{"formula": "NiCu3", "sg": "P-6m2", "xc": "RPBE", "N(E) within ~0.2 eV of E_F [states/eV per atom]": 0.555, "average Fermi velocity [10⁵ m/s]": 5.150}
{"formula": "CaSi2Ge2", "sg": "P-3m1", "case": "on the lattice of CaAl2Ge2", "xc": "revPBE+D3(BJ)", "N(E) within ~0.2 eV of E_F [states/eV per atom]": 0.301}
{"formula": "TiWN2", "sg": "P-6m2", "xc": "rSCAN", "N(E) within ~0.2 eV of E_F [states/eV per atom]": 0.173, "average Fermi velocity [10⁵ m/s]": 2.569}
{"formula": "AuCu2In", "sg": "P3m1", "xc": "PW91", "N(E) within ~0.2 eV of E_F [states/eV per atom]": 0.265}
{"formula": "ordered GaP0.5Sb0.5", "sg": "P3m1", "xc": "PBE", "N(E) within ~0.2 eV of E_F [states/eV per atom]": 0.052}
{"formula": "β1-Cu3Al", "xc": "PBE", "N(E) within ~0.2 eV of E_F [states/eV per atom]": 0.277, "average Fermi velocity [10⁵ m/s]": 11.64}
{"formula": "C54 titanium disilicide", "xc": "r2SCAN", "N(E) within ~0.2 eV of E_F [states/eV per atom]": 0.343, "free-carrier plasma energy averaged over all directions [eV]": 5.335, "direction-averaged ρλ [10⁻¹⁶ Ω m²]": 12.04, "measured": "plasma energy 4.2 eV (Drude fit to optical constants)"}
{"formula": "rock-salt boron phosphide", "xc": "PBEsol+D3(BJ)", "N(E) within ~0.2 eV of E_F [states/eV per atom]": 0.374, "average Fermi velocity [10⁵ m/s]": 10.82, "energy difference ΔE with respect to the wurtzite phase [meV/atom]": 927.8}
{"formula": "TaNbC", "sg": "P3m1", "xc": "AM05+SOC", "N(E) within ~0.2 eV of E_F [states/eV per atom]": 0.296, "average Fermi velocity [10⁵ m/s]": 3.146}
{"formula": "NbAl", "sg": "I4_1/amd", "xc": "PBEsol", "N(E) within ~0.2 eV of E_F [states/eV per atom]": 0.547, "average Fermi velocity [10⁵ m/s]": 4.373, "free-carrier plasma energy averaged over all directions [eV]": 4.246, "basal-plane Drude plasma energy ħω_p [eV]": 3.581, "c-axis Drude plasma frequency [eV]": 5.333, "direction-averaged ρλ [10⁻¹⁶ Ω m²]": 13.27}
{"formula": "Ti2AlC MAX phase", "sg": "P63/mmc", "xc": "PW91", "N(E) within ~0.2 eV of E_F [states/eV per atom]": 0.346}
{"formula": "Zr2CN", "sg": "P-3m1", "xc": "LDA", "N(E) within ~0.2 eV of E_F [states/eV per atom]": 0.330, "average Fermi velocity [10⁵ m/s]": 4.963}
{"formula": "CaCu5", "sg": "P6/mmm", "xc": "WC", "N(E) within ~0.2 eV of E_F [states/eV per atom]": 0.421}
{"formula": "Ru2IrNi", "sg": "P-6m2", "xc": "WC", "N(E) within ~0.2 eV of E_F [states/eV per atom]": 1.028, "average Fermi velocity [10⁵ m/s]": 4.061}
{"formula": "fcc silver", "case": "at 1.5 GPa", "xc": "SCC-DFTB (tight binding)", "N(E) within ~0.2 eV of E_F [states/eV per atom]": 0.334, "average Fermi velocity [10⁵ m/s]": 11.72}
{"formula": "body-centered tetragonal indium", "xc": "PBEsol+SOC", "N(E) within ~0.2 eV of E_F [states/eV per atom]": 0.434, "average Fermi velocity [10⁵ m/s]": 15.04}
{"formula": "B2 TiRu", "sg": "Pm-3m", "case": "+0.5% biaxial strain in the (001) plane", "xc": "PBEsol", "N(E) within ~0.2 eV of E_F [states/eV per atom]": 0.268, "average Fermi velocity [10⁵ m/s]": 6.578, "free-carrier plasma energy averaged over all directions [eV]": 4.913, "basal-plane Drude plasma energy ħω_p [eV]": 4.922, "c-axis Drude plasma frequency [eV]": 4.896, "direction-averaged ρλ [10⁻¹⁶ Ω m²]": 14.75}
{"formula": "TiMo", "sg": "Pm-3m", "xc": "r2SCAN", "N(E) within ~0.2 eV of E_F [states/eV per atom]": 1.643, "average Fermi velocity [10⁵ m/s]": 4.413, "free-carrier plasma energy averaged over all directions [eV]": 8.741, "direction-averaged ρλ [10⁻¹⁶ Ω m²]": 3.640}
{"formula": "TaNb2N3", "sg": "P-6m2", "xc": "PBE", "N(E) within ~0.2 eV of E_F [states/eV per atom]": 0.090}
{"formula": "Au3Pd", "sg": "Pm-3m", "case": "on the lattice of Au3Cu", "xc": "PBE", "remark": "doubtful", "N(E) within ~0.2 eV of E_F [states/eV per atom]": 0.321}
{"formula": "AuGa2", "sg": "Fm-3m", "case": "at 5 GPa", "xc": "PBE", "N(E) within ~0.2 eV of E_F [states/eV per atom]": 0.279, "average Fermi velocity [10⁵ m/s]": 11.51}
{"formula": "hcp Y", "sg": "P63/mmc", "xc": "r2SCAN", "N(E) within ~0.2 eV of E_F [states/eV per atom]": 1.861, "average Fermi velocity [10⁵ m/s]": 2.806, "Hill shear modulus [GPa]": 25.12, "VRH Young's modulus [GPa]": 62.47, "elastic tensor component C11 [GPa]": 77.82, "elastic tensor component C12 [GPa]": 28.59, "measured": "shear modulus 25.8 GPa (hcp), Young's modulus 66.3 GPa (derived from other measured elastic data), C11 77.9 GPa, C12 29.2 GPa (α, single crystal)"}
{"formula": "molybdenum (Mo)", "sg": "Im-3m", "case": "+3% shear strain between [110] and [001]", "xc": "PBEsol", "N(E) within ~0.2 eV of E_F [states/eV per atom]": 0.611, "average Fermi velocity [10⁵ m/s]": 8.115, "free-carrier plasma energy averaged over all directions [eV]": 8.879, "direction-averaged ρλ [10⁻¹⁶ Ω m²]": 5.808, "strain energy per atom [meV/atom]": 5.052, "stress in shear [GPa]": 3.258, "measured": "Mo (Im-3m): product of resistivity and mean free path 7.7 10⁻¹⁶ Ω m² (film, 295 K, by Fuchs' model, Fuchs-Sondheimer fit of resistivity against thickness); unstrained Mo (Im-3m): plasma energy 7.5 eV"}
{"formula": "platinum (Pt)", "sg": "Fm-3m", "case": "+1.2% biaxial strain in the (001) plane", "xc": "PBE", "N(E) within ~0.2 eV of E_F [states/eV per atom]": 1.883, "average Fermi velocity [10⁵ m/s]": 4.082, "strain energy per atom [meV/atom]": 3.350, "mean in-plane stress (negative in compression) [GPa]": 2.582}
{"formula": "Ti2CuAl", "sg": "Pmm2", "case": "on the lattice of Ru2CuAl", "xc": "PW91", "N(E) within ~0.2 eV of E_F [states/eV per atom]": 1.080, "average Fermi velocity [10⁵ m/s]": 2.350}
{"formula": "TiAg3", "sg": "P4/mmm", "xc": "r2SCAN", "N(E) within ~0.2 eV of E_F [states/eV per atom]": 0.755, "average Fermi velocity [10⁵ m/s]": 4.069, "free-carrier plasma energy averaged over all directions [eV]": 5.286, "basal-plane Drude plasma energy ħω_p [eV]": 5.592, "c-axis Drude plasma frequency [eV]": 4.613, "direction-averaged ρλ [10⁻¹⁶ Ω m²]": 9.378}
{"formula": "B1 titanium carbide", "case": "at 9 GPa", "xc": "PBEsol", "N(E) within ~0.2 eV of E_F [states/eV per atom]": 0.147, "free-carrier plasma energy averaged over all directions [eV]": 3.612, "direction-averaged ρλ [10⁻¹⁶ Ω m²]": 23.55}
{"formula": "Hf2Li", "sg": "I4/mmm", "xc": "r2SCAN", "N(E) within ~0.2 eV of E_F [states/eV per atom]": 0.516, "average Fermi velocity [10⁵ m/s]": 4.086, "Hill shear modulus [GPa]": 29.69, "VRH Young's modulus [GPa]": 73.87, "elastic tensor component C11 [GPa]": 146.3, "elastic tensor component C12 [GPa]": 26.13}
{"formula": "HfTaNb2N4", "sg": "P4mm", "xc": "r2SCAN+SOC", "N(E) within ~0.2 eV of E_F [states/eV per atom]": 0.389}
{"formula": "Li2CuGe", "sg": "F-43m", "case": "on the lattice of Li2AuGe", "xc": "MS2", "N(E) within ~0.2 eV of E_F [states/eV per atom]": 0.284, "average Fermi velocity [10⁵ m/s]": 8.860}
{"formula": "3R-calcium disilicide", "xc": "PBEsol", "N(E) within ~0.2 eV of E_F [states/eV per atom]": 0.250, "average Fermi velocity [10⁵ m/s]": 4.069, "free-carrier plasma energy averaged over all directions [eV]": 2.430, "c-axis Drude plasma frequency [eV]": 2.904, "direction-averaged ρλ [10⁻¹⁶ Ω m²]": 37.82, "bulk resistivity × MFP, basal plane [10⁻¹⁶ Ω m²]": 39.10}
{"formula": "TiTaNb2", "sg": "Fm-3m", "xc": "PBE", "N(E) within ~0.2 eV of E_F [states/eV per atom]": 1.868, "average Fermi velocity [10⁵ m/s]": 4.048}